Computed values

Crystal & Space group & Case & experiment & Functional & Remark & Highest phonon wavenumber at q = 0 (without LO–TO splitting) [cm-1] \\
\hline
gallium selenide & - & sheet, in-plane ε_xx = ε_yy = +4% & - & r2SCAN & without LO-TO splitting & 294 \\
rhombohedral Al3CdGaO8Zn & R3m, No. 160 & (0001) plane strained biaxially by +1.5% & - & MACE-MPA-0 (machine-learned potential) & without LO-TO splitting & 740 \\
trigonal Al5InN6 & P31m, No. 157 & (0001) plane strained biaxially by +1.5% & - & PET-OMAD-S (machine-learned potential) & without LO-TO splitting & 726 \\
cubic In3La & Pm-3m, No. 221 & - & - & AM05 & without LO-TO splitting & 141 \\
rhombohedral BiFe2O6Ti & R3, No. 146 & - & - & PET-OMat-S (machine-learned potential) & without LO-TO splitting & 610 \\
orthorhombic GeHfSiV & Pmm2, No. 25 & - & - & PET-OMAD-S (machine-learned potential) & without LO-TO splitting & 356 \\
trigonal N2NbTa & P3m1, No. 156 & - & - & MACE-MPA-0 (machine-learned potential) & without LO-TO splitting & 480 \\
monoclinic Cs5I6Rb & P2/m, No. 10 & - & - & PBE & without LO-TO splitting & 69 \\
WTiO4 & Cmmm & - & - & PET-OMat-S (machine-learned potential) & doubtful: it relaxed to a cell whose proportions differ from the given one's by over 8%; without LO-TO splitting & 739 \\
NaCl-type tin antimonide & - & - & - & LDA & without LO-TO splitting & 86 \\
trigonal CdSSeZn & P3m1, No. 156 & (0001) plane strained biaxially by +1.2% & - & Stillinger-Weber (force field) & without LO-TO splitting & 420 \\
wurtzite indium antimonide & P63mc, No. 186 & - & InSb (zinc blende, F-43m): highest zone-centre phonon 180 cm⁻¹ (Raman spectroscopy) & PET-OMat-S (machine-learned potential) & without LO-TO splitting & 163 \\
rhombohedral CdMgS2 & R-3m, No. 166 & P = 4 GPa & - & PBE & without LO-TO splitting & 291 \\
tetragonal BiCa2O6Ta & I4/m, No. 87 & - & - & MACE-MPA-0 (machine-learned potential) & without LO-TO splitting & 778 \\
germanium selenide & - & sheet, in-plane ε_xx = ε_yy = +3% & - & AM05 & without LO-TO splitting & 245 \\
trigonal AlAsBBi & P3m1, No. 156 & at the lattice parameters of BAlAsSb & - & PET-OMat-S (machine-learned potential) & without LO-TO splitting & 473 \\
ferroelectric orthorhombic hafnium oxide & - & uniaxial strain ∥ [010]: -0.8% & unstrained HfO2 (P21/c): highest zone-centre phonon 773 cm⁻¹ (Raman scattering) & PBEsol & without LO-TO splitting & 743 \\
hexagonal MoS8W3 & P-6m2, No. 187 & uniaxial strain ∥ [1-100]: -0.5% & - & PBE+D3(BJ) & without LO-TO splitting & 468 \\
tetragonal CaHfNbO6Sr & I-4, No. 82 & - & - & MACE-MPA-0 (machine-learned potential) & without LO-TO splitting & 708 \\
carbon & - & sheet, uniaxial ΔL/L_0 = +2% along the in-plane direction orthogonal to a shortest lattice vector & - & non-SCC DFTB+LJ (tight binding) & doubtful: the k-mesh, or the interpolation on it, may be too coarse; without LO-TO splitting & 1708 \\
Li2CrO4 & Cmcm & - & - & MACE-MPA-0 (machine-learned potential) & without LO-TO splitting & 915 \\
tetragonal C5NbTa4 & I4/mmm, No. 139 & - & - & PET-OMAD-S (machine-learned potential) & without LO-TO splitting & 648 \\
tetragonal Co2IrTi & P4/mmm, No. 123 & - & - & PBEsol & without LO-TO splitting & 272 \\
tetragonal OSe4Sn5 & I4/mmm, No. 139 & - & - & SevenNet-l3i5 (machine-learned potential) & without LO-TO splitting & 304 \\